Calculated properties

GFN1-xTB (tight binding) predicts that ZrSi₅N₈ (No. 216) has a volume of 9.6 Å³ per atom. DFT-PBEsol predicts that InAl₂AsSb₂ (No. 8) has a length of lattice vector a of 14.32 Å, a cell parameter along the b axis of 4.320 Å, a cell parameter along the c axis of 6.102 Å, a crystal density of 4.729 g/cm3, an average nearest-neighbor distance ⟨dNN⟩ of 2.567 Å and a conventional unit-cell parameter β of 114.9 deg. DFT-PBEsol gives InAlSn₂O₆ (No. 146) (+0.5% biaxial strain in the (0001) plane) a volume of 12.4 Å³ per atom. DFT (LDA) gives a 2D sheet of InS (-1% biaxial strain in its plane) an effective mass of electrons of 0.36 mₑ. DFT-PBEsol predicts that YScAlN₃ (No. 15) has a formation energy from the elements of -1.58 eV/atom. DFT-PBEsol predicts that a 2D sheet of FeBr₂ (on the lattice of FeCl2) has a net magnetization of 1.33 Bohr magnetons per atom. DFT-PBEsol predicts that CsCu2Br3 (Cmcm) (-1% uniaxial strain along [010]) has an effective mass of electrons of 0.31 mₑ. As measured, NbNi3 (Pmmn) has a volume of 12.32 Å³/atom (diffraction). DFT (LDA) predicts that D0a NbNi₃ has a volume of 11.6 Å³ per atom. DFT-PBEsol predicts that CsLiTa₂O₆ (No. 160) has a volume of 13.2 Å³ per atom. DFT-PBEsol predicts that InAl₂As₃ (No. 156) (+2.4% uniaxial strain along [0001]) (remark: without LO-TO splitting) has a highest-frequency Γ mode without LO–TO splitting of 352 1/cm. DFT-r2SCAN predicts that Mn₃Fe₃Sn₂ (No. 187) has a mean density of states in a window of roughly ±0.2 eV centred on EF of 0.694 states/eV per atom, a spin polarization ratio near the Fermi energy of -30.35 % and a highest spin magnetic moment among all atomic sites of 2.797 Bohr magnetons. rigid-ion Morse (force field) predicts that NiO (No. 166) (+1.8% shear strain between [11-20] and [1-100]) has a maximum zone-centre phonon frequency ω_max of the modelled cell of 722.8 1/cm, an energy difference ΔE with respect to the unstrained lattice of 1.079 meV/atom and a stress in shear of 2.089 GPa. DFT-PBE gives MoWO₅ (No. 107) (at 3 GPa) a volume of 17.6 Å³ per atom. DFT-PBE gives Li₂TaNbO₆ (No. 146) (-1% uniaxial strain along [0001]) a calculated E_gap of 3.44 eV. DFT-PBE predicts that Ga₂SbAs (No. 156) has a volume of 26.9 Å³ per atom. DFT-PBE predicts that YNbPtZn (Pm) has a volume of 19.5 Å³ per atom. DFT-PBEsol gives V3TaNb2C6 (P-6) (+3.6% shear strain between [11-20] and [1-100]) a mean density of states in a window of roughly ±0.4 eV centred on EF of 0.531 states/eV per atom, an energy difference ΔE with respect to the unstrained lattice of 2.778 meV/atom and a stress in shear of 2.276 GPa. PET-OMat-S (machine-learned potential) gives Ni₆GeSi₅ (No. 25) (-3.6% biaxial strain in the (001) plane) a volume of 11.3 Å³ per atom. AM05 gives Pb₂ZrTiO₆ (No. 123) (remark: doubtful) a mh* (harmonic average over directions) of 1.647 mₑ. DFT-PBEsol gives tetragonal PbTiO3 (P4mm) (+0.8% biaxial strain in the (001) plane) an energy difference ΔE with respect to the unstrained lattice of 0.834 meV/atom and a mean in-plane stress σ∥ (positive = tensile) of 1.286 GPa. r2SCAN+rVV10 predicts that Sc₂GeSiO₇ (No. 8) (-0.8% biaxial strain in the (001) plane) has a calculated direct gap Eg,dir of 5.268 eV. When ZnS (P63mc) is measured, the volume is 19.81 Å³/atom (diffraction). PET-MAD-S 1.6+D3(BJ) (machine-learned potential) gives 2H-ZnS a volume of 19.3 Å³ per atom. DFT-PBEsol gives Al₅P₄As (No. 82) (on the lattice of Al5P4Sb) (remark: without LO-TO splitting) a highest-frequency Γ mode without LO–TO splitting of 405 1/cm. DFT-PBEsol predicts that NiAl₂ (No. 11) has a volume of 13.3 Å³ per atom.